Computed values

hybrid DFT (HSE06) predicts that TiAs$_{4}$O$_{12}$ (space group Pbcn) has a theoretical band gap of 4.5 eV.
hybrid DFT (HSE06) gives Bi$_{3}$NbO$_{7}$ (space group C222$_{1}$) a theoretical band gap of 3.1 eV.
r2SCANh predicts that Lu$_{8}$Bi$_{7}$SbO$_{32}$ (space group C2) has a theoretical band gap of 2.1 eV.
hybrid DFT (HSE06) gives hexagonal YInO$_{3}$ (space group P6$_{3}$cm) a theoretical band gap of 3.6 eV. Measurements on YInO3 (P63cm) find a band gap of 3.8 eV (powder, diffuse reflectance edge).
hybrid DFT (HSE06) gives KNdGeS$_{4}$ (space group P2$_{1}$) (remark: 4f levels left out) a theoretical band gap of 3.4 eV.
DFT (r2SCAN) gives Sc$_{2}$Ir$_{5}$BeB$_{2}$ (space group P4/mbm) a theoretical band gap of 0.0 eV.
hybrid DFT (HSE06) gives Sn$_{2}$Nb$_{2}$O$_{7}$ (space group C2/m) a theoretical band gap of 2.9 eV. Experimentally, Sn2Nb2O7 (pyrochlore, Fd-3m) has a band gap of 2.4 eV.
hybrid DFT (HSE06) gives Ge$_{2}$SiO$_{6}$ (space group C2/c) a theoretical band gap of 5.8 eV.
hybrid DFT (HSE06) predicts that SrBi$_{2}$O(BO$_{3}$)$_{2}$ (space group P6$_{3}$/m) has a theoretical band gap of 3.9 eV.
hybrid DFT (HSE06) predicts that MgCdSeS (space group P3m1) has a theoretical band gap of 2.4 eV.
r2SCAN+rVV10 gives Hf$_{2}$Cu$_{2}$In (space group P4$_{2}$/mnm) a theoretical band gap of 0.0 eV.
DFT (r2SCAN) predicts that AcHf$_{2}$N$_{3}$ (space group P6$_{3}$/mmc) has a theoretical band gap of 0.0 eV.
r2SCANh predicts that Au$_{2}$Bi$_{3}$ (space group P6$_{3}$/mmc) has a theoretical band gap of 0.0 eV.
hybrid DFT (HSE06) predicts that HfW$_{2}$O$_{8}$ (space group C2/c) has a theoretical band gap of 5.1 eV.
r2SCANh gives Na$_{15}$Ba$_{12}$RhAs$_{16}$ (space group Cm) a theoretical band gap of 0.4 eV.
hybrid DFT (HSE06) predicts that MgHg3Se4 (space group P-43m) has a theoretical band gap of 0.8 eV.
DD-r2SCANH with spin-orbit coupling gives Sr2MgUO6 (space group P21/c) a theoretical band gap of 4.8 eV.
hybrid DFT (HSE06) gives Gd2HgO4 (space group C2/m) a theoretical band gap of 3.7 eV.
DFT (r2SCAN) gives AcBi$_{3}$S$_{6}$ (space group P2$_{1}$/m) a theoretical band gap of 1.7 eV.
DD-r2SCANH predicts that CaO2 (space group Pa-3) has a theoretical band gap of 7.8 eV.
r2SCANh gives CdZn$_{15}$Al$_{16}$O$_{16}$N$_{16}$ (space group Cm) a theoretical band gap of 3.2 eV.
hybrid DFT (HSE06) gives KMgBO$_{3}$ (space group P2$_{1}$3) a theoretical band gap of 6.2 eV.
DFT (r2SCAN) gives PtGe$_{2}$Si$_{21}$O$_{48}$ (space group C2) (NSP calculation) a theoretical band gap of 0.9 eV.
r2SCAN+rVV10 predicts that BiBO$_{3}$ (space group P2$_{1}$/c) has a theoretical band gap of 3.6 eV.